DFT results

HfMnTe₄ (space group No. 164) by r2SCAN+rVV10 → magnetic moment per atom 0.51 μ_B/atom
Al₃InLa₄Zn₄ (space group No. 6), -0.75% axial strain in the [100] direction by HSE06 hybrid DFT → V/N 23.9 Å3/atom
B4N3As (space group Amm2) by HSE06 hybrid DFT (remark: doubtful: it includes the strain energy of another functional's geometry) → formation enthalpy -0.31 eV per atom
Nb₃O₆Pb (space group No. 182) by HSE06 hybrid DFT → calculated band gap 0.00 eV
Bi₂IS₄Y (space group No. 12) by DFT (PBEsol) (remark: doubtful) → hole conductivity effective mass (directional harmonic mean) 0.750 m0
NaClF (space group I4/mmm) by DFT-LDA → calculated band gap 1.79 eV
BaO₆SrTiZr (space group No. 216), +1.5% axial strain in the [001] direction by DFT (PBEsol) → V/N 13.3 Å3/atom
SrSn3Ti4O12 (space group Amm2), -0.5% uniaxial strain along [010] by DFT (PBEsol) → E_strained − E_unstrained 0.117 meV atom⁻¹, uniaxial stress (+ tensile, − compressive) -0.631 GPa
Cd₃MgS₄ (space group No. 160) by evGW0@r2SCAN → calculated E_g^dir 2.671 eV
silver orthoarsenate (space group No. 218), at 2 GPa by HSE06 hybrid DFT (remark: doubtful) → calculated band gap 1.17 eV; vs experiment: Ag3AsO4 (P-43n) at ambient pressure: band gap = 1.55 eV (powder, diffuse reflectance)
TiW2NbCo8 (space group P3m1) by r2SCAN meta-GGA → N(E) within ~0.4 eV of E_F 1.108 states/eV per atom, electron spin polarization in an energy window around E_F -30.01 %, largest single-site spin moment (m_max) 1.735 μ_B
CsCd4Bi3 (space group P4/mmm), +2.4% uniaxial strain along [110] by AM05 → V/N 33.5 Å3/atom